## rhombohedral manganous oxide (MnO) in R-3m, No. 166
PBE results
volume: 10.9 Å^3/atom
experimental value: MnO (Fm-3m): volume 10.96 Å³/atom (diffraction)

## Pt2Ni2GeSi3 in P4mm, -1% biaxial strain in the (001) plane
r²SCAN results
electronic DOS in a window of about ±0.2 eV centered on the Fermi energy: 0.267 states/eV per atom

## titanium(IV) selenide (TiSe2), two-dimensional crystal
PBE results
workfunction: 5.35 eV

## orthorhombic W2MoSi6 (tungsten molybdenum silicide) in C222, No. 21, +3% biaxial strain in the (001) plane
HSE06 results
calculated energy band gap: 0.31 eV

## Ru in Fm-3m
PBEsol results
bulk modulus B0: 344 GPa
experimental value: Ru (hcp, P63/mmc): bulk modulus 320.8 GPa

## monoclinic TiSn3Se8 (titanium tin selenide) in C2/m, No. 12
LDA results
remark: doubtful
electronic DOS in a window of about ±0.4 eV centered on the Fermi energy: 0.254 states/eV per atom

## Sc2InGa3N6 in P31m
PBEsol results
remark: doubtful
direction-averaged hole mass mh (harmonic mean): 4.292 m₀

## orthorhombic copper aluminium disulphide (CuAlS2) in Amm2, No. 38
WC results
remark: doubtful: it includes the strain energy of another functional's geometry
E_form: -0.53 eV/atom

## stannic selenide (SnSe2), two-dimensional crystal, +3% biaxial strain in its plane
PBE results
remark: without LO-TO splitting
highest-frequency Γ mode without LO–TO splitting: 236 1/cm

## trigonal TiSiC2 in P3m1, No. 156, -0.8% biaxial strain in the (11-20) plane
r²SCAN results
remark: doubtful: the k-points may have missed a band edge, or a crossing of bands
calculated minimum direct energy gap: 1.341 eV

## rhombohedral indium gallium zinc oxide (InGaZnO4) in R3m, No. 160, +1.6% biaxial strain in the (0001) plane
r²SCAN+rVV10 results
effective mass of electrons: 0.22 m₀
experimental value: unstrained InGaZnO4 (amorphous): electron mass 0.34 m_e

## rhombohedral AgAl3 intermetallic in R-3m, No. 166, on the lattice of NiAl3
PBE results
mean nearest-neighbor separation: 2.635 Å
average nearest-neighbor distance at the 6-coordinate Ag site: 2.654 Å

## zirconium(IV) selenide (ZrSe2), two-dimensional crystal
PBE results
mean 2D Young's modulus: 61.61 N/m

## orthorhombic Si2CSn in Pmm2, No. 25, at 5 GPa
PBE results
calculated energy band gap: 0.00 eV

## orthorhombic TiMoSi4 (titanium molybdenum silicide) in Amm2, No. 38
r²SCAN results
calculated energy band gap: 0.00 eV

## monoclinic BeGa2O4 (beryllium gallium oxide) in P2_1/m, No. 11, +3.6% biaxial strain in the (001) plane
r²SCAN results
ΔE vs. the undeformed cell: 20.03 meV/atom
average in-plane stress (tensile positive): 7.788 GPa

## monoclinic CuSb4AlTe8 in C2/m, No. 12
rev-vdW-DF2 results
volume: 29.6 Å^3/atom

## chalcopyrite magnesium silicon nitride, -3.6% biaxial strain in the (001) plane
r²SCAN results
volume: 10.3 Å^3/atom

## monoclinic MnFe2Ni3 intermetallic in C2/m, No. 12
LDA results
electronic DOS in a window of about ±0.4 eV centered on the Fermi energy: 1.286 states/eV per atom
spin polarization P close to the Fermi level: 14.54 %
largest single-site spin moment (m_max): 2.154 μB

## trigonal In4GaAlN6 (indium gallium aluminum nitride) in P3m1, No. 156
PBE results
calculated minimum direct energy gap: 0.228 eV

## tetragonal PdPtNi2 intermetallic in P4mm, No. 99
MACE-MPA-0 (machine-learned potential) results
Voigt–Reuss–Hill shear modulus: 78.34 GPa
Hill-averaged Young's modulus: 208.6 GPa
elastic stiffness constant C11: 326.0 GPa
elastic stiffness constant C12: 118.7 GPa
elastic stiffness constant C13: 176.3 GPa
elastic stiffness constant C33: 261.1 GPa

## tetragonal La2CuTiO6 (lanthanum copper titanium oxide) in P4/mmm, No. 123, at 6 GPa
PBEsol results
calculated energy band gap: 0.00 eV

## monoclinic Na2Cu2WO6 (sodium copper tungsten oxide) in C2/m, No. 12
HSE06 results
calculated minimum direct energy gap: 3.742 eV
largest single-site spin moment (m_max): 0.718 μB

## rhombohedral graphite (carbon), started as R-3m (form 2)
rev-vdW-DF2 results
crystallographic density Dx: 2.292 g/cc
mean nearest-neighbor separation: 1.423 Å
cell parameter a: 2.465 Å
unit-cell parameter c: 9.922 Å
smallest separation between any carbon atom and another atom: 1.423 Å
experimental value: a = 2.46, c = 10.06 Å (graphite, rhombohedral); C (phase not stated): density 3.51 g/cm³

## hexagonal Na6MnTe4 (sodium manganese telluride) in P6_3mc, No. 186, spins ferromagnetic
SCAN results
largest single-site spin moment (m_max): 4.192 μB

## Sc2MnS4 in Fd-3m, -0.8% uniaxial strain along [001]
SevenNet-0 (machine-learned potential) results
ΔE vs. the undeformed cell: 0.181 meV/atom
uniaxial stress (+ tensile, − compressive): -0.337 GPa

## tetragonal TiYAl2O6 (titanium yttrium aluminum oxide) in P4/mmm, No. 123
PBE results
magnetic moment per atom: 0.10 Bohr magnetons per atom

## Co2SiO4 in Fd-3m, -1.5% biaxial strain in the (001) plane
PBE results
remark: doubtful: the average over energy may be far from the value at the Fermi level itself, and can even change the other way
electronic DOS in a window of about ±0.4 eV centered on the Fermi energy: 0.566 states/eV per atom

## wurtzite CuCl in P63mc, +3% biaxial strain in the (0001) plane
PBE results
volume: 20.7 Å^3/atom
experimental value: unstrained CuCl (P63mc): volume 21.25 Å³/atom (diffraction)

## monoclinic disodium carbonate (Na2CO3) in C2/m, No. 12, +3.6% biaxial strain in the (100) plane, other dimensions held
LDA results
calculated energy band gap: 3.27 eV

## SnGe9 in Imm2, +1.6% uniaxial strain along [001], other dimensions held
LDA results
electronic DOS in a window of about ±0.2 eV centered on the Fermi energy: 0.033 states/eV per atom
ΔE vs. the undeformed cell: 2.067 meV/atom
uniaxial stress (+ tensile, − compressive): 1.707 GPa

## Ti3Al in P63/mmc, +1.2% shear strain between [0001] and [1-100]
PET-MAD-S 1.6 (machine-learned potential) results
ΔE vs. the undeformed cell: 0.453 meV/atom
stress in shear: 0.724 GPa